Simulation summary

| formula | symmetry | case | theory | remark | result | measured |
|---|---|---|---|---|---|---|
| Sn<sub>5</sub>S<sub>4</sub>Se | #166 | - | r²SCAN+rVV10 | - | atomic volume 24.6 Å^3/atom | - |
| W<sub>3</sub>Ti<sub>2</sub>CN<sub>4</sub> | #156 | - | DFT-r2SCAN | - | bulk resistivity at room temperature 42.7 micro-ohm cm | - |
| In<sub>2</sub>Ag<sub>2</sub>SeS<sub>3</sub> | #5 | ε<sub>biax</sub> = +1% in the (001) plane | SevenNet-l3i5 (machine-learned potential) | - | atomic volume 26.4 Å^3/atom | - |
| InTaS<sub>2</sub> | #187 | ε_[0001] = -1.2%, uniaxial | DFT-PBEsol | - | DOS within ~0.2 eV of E<sub>F</sub> 0.310 states/eV per atom; average electron speed at the Fermi level 4.843 10⁵ m/s; free-carrier plasma energy averaged over all directions 3.287 eV; basal-plane Drude plasma energy ħω_p 3.484 eV; unscreened plasma frequency along c 2.851 eV; direction-averaged resistivity scaling figure of merit (ρ<sub>0λ</sub>) 24.67 10⁻¹⁶ Ω m² | - |
| Mn<sub>3</sub>Nb<sub>2</sub>Sc | #123 | at 8 GPa | HSE12s | doubtful: the cells may be in different spin or electronic states, so their differences needn't come from the stated change | magnetic moment 1.24 Bohr magnetons per atom | - |
| PtSrH<sub>2</sub> | #166 | - | PET-MAD-S 1.6 (machine-learned potential) | - | compression modulus 48 GPa | - |
| Heusler VNi2Sn | Fm-3m | - | PBEsol+SOC | - | magnetic moment 0.17 Bohr magnetons per atom | - |
| Cd2MnI5Cl | Cm | +1.5% uniaxial strain along [100] | DSH | - | magnetic moment 0.56 Bohr magnetons per atom | - |
| InAgSTe | #9 | - | DFT-PBEsol | - | lowest zone-centre optic mode frequency (negative when imaginary) 30.94 cm⁻¹ | - |
| CoLa<sub>2</sub>Ge | #160 | - | DFT (LDA) | - | ΔE<sub>f</sub> -0.38 eV/atom | - |
| In<sub>2</sub>O<sub>3</sub> | #12 | in the Y<sub>2</sub>O<sub>3</sub> lattice | PBE0 | - | calculated direct gap E<sub>g</sub>,dir 2.208 eV | In2O3 (Ia-3): optical gap = 3.75 eV (undoped) |
| InS | R-3m | - | r²SCAN+D3(BJ) | - | calculated band gap 1.21 eV | InS (Pnnm): band gap = 1.9 eV (single crystal, 300 K, optical measurements) |